First-principles data

DFT (LDA) gives In5 Sb1 Te9 in No. 157 a calculated energy band gap of 0.00 eV.
hybrid DFT (HSE06) predicts that Al3 As3 In4 Sb4 in No. 44 has a calculated energy band gap of 0.80 eV.
DFT (LDA) predicts that Al2 Mg2 S3 Te2 in No. 164 has an E_form of -1.09 eV atom⁻¹.
rev-vdW-DF2 gives Al3 B3 N5 P1 in No. 8 a mean atomic volume of 12.1 Å^3/atom.
r2SCAN+D3(BJ) gives H16 O4 P2 Sn6 in No. 2 a calculated energy band gap of 2.42 eV.
DFT (r2SCAN) predicts that Pd2 Ta5 in No. 139 (uniaxially strained by +3.6% along [100]) has a mean atomic volume of 17.3 Å^3/atom.
DFT (PBEsol) predicts that Bi3 O14 Sb1 Sr4 in No. 12 (in the unit cell of Ca4Bi3SbO14) has a calculated lowest direct bandgap of 0.876 eV.
PET-OMat-S+D3(BJ) (machine-learned potential) gives Br2 Ga1 I1 in No. 12 a Hill-averaged shear modulus GH of 2.56 GPa, a Hill-averaged Young's modulus of 6.84 GPa and a ν_VRH of 0.338.
DFT (PBEsol) gives Al2 C2 Cr3 Mo1 in No. 156 a mean atomic volume of 11.4 Å^3/atom.
DFT (PBEsol) gives Li1 Na3 S4 in No. 38 a calculated energy band gap of 1.74 eV.
DFT (r2SCAN) predicts that Ba1 Rh1 Si1 in No. 198 (-1% (110) biaxial strain) has a density ρ of 6.131 g/cc, a mean NN distance of 2.567 Å, a minimum distance from Si to its nearest neighbors of 2.362 Å, a maximum distance from Si to its first-shell neighbors of 2.380 Å and a perpendicular strain ε⊥ along the (110) normal of 1.275 %.
DFT (r2SCAN) predicts that Nb3W3Mo2 in Cmm2 (+3% uniaxial strain along [100]) has a maximum distance from Nb to its first-shell neighbors of 3.307 Å and a mean ε_trans of -0.827 %.
PET-OMat-S (machine-learned potential) predicts that rock-salt GaTe in No. 225 has a mean atomic volume of 26.0 Å^3/atom. When GaTe (C2/m) is measured, the volume is 29.94 Å³/atom (diffraction).
HSE12 gives ScO2 in C2/m (+2.4% biaxial strain in the (001) plane, other dimensions held) a calculated lowest direct bandgap of 5.875 eV, a hole effective mass mh* harmonically averaged over directions of 1.929 mₑ, a strain energy per atom of 16.26 meV/atom and an average in-plane normal stress (+ tensile, − compressive) of 9.799 GPa.
WC gives PbHgS2 in C2/m a calculated energy band gap of 0.00 eV.
DFT (LDA) predicts that As2 Cs2 O1 Sc2 in No. 139 (remark: doubtful: it includes the strain energy of another functional's geometry) has an E_form of -1.75 eV atom⁻¹.
GW (G0W0 from r2SCAN) predicts that Al1 Hf1 O6 Ta1 in No. 102 has a calculated energy band gap of 4.63 eV.
DFT (PBEsol) predicts that VMoNi8 in P4/m has a density of states within about 0.2 eV of the Fermi energy of 1.181 states/eV per atom.
MS0 predicts that Mo2 Nb1 O6 Ti1 in No. 146 has a maximum local spin moment of 1.840 μB.
DFT (r2SCAN) predicts that O3 Ru1 Yb1 in No. 62 has a density of states within about 0.4 eV of the Fermi energy of 0.594 states/eV per atom, a DOS spin polarization near EF of -93.10 % and a maximum local spin moment of 0.785 μB.
SOGGA gives B1 Cd1 H5 in No. 15 (-1.5% (001) biaxial strain) a CBM effective mass of 0.57 mₑ.
DFT (PBEsol) gives Co5 Ni3 in No. 65 (uniaxially strained by +1.5% along [100]) a density of states within about 0.2 eV of the Fermi energy of 1.107 states/eV per atom, a DOS spin polarization near EF of -72.57 %, a maximum local spin moment of 1.647 μB, a strain energy per atom of 1.369 meV/atom and a tension-positive uniaxial stress of 2.774 GPa.
DFT (r2SCAN) predicts that Hf1 N4 Ru1 Ti1 Zr1 in No. 10 (+3% (001) biaxial strain) has a calculated energy band gap of 0.00 eV.
vdW-DF3-opt1 gives cubic SrCl2 an E_form of -2.76 eV atom⁻¹. When SrCl2 (Fm-3m) is measured, the formation enthalpy is -828.9 kJ/mol (cubic, 298 K).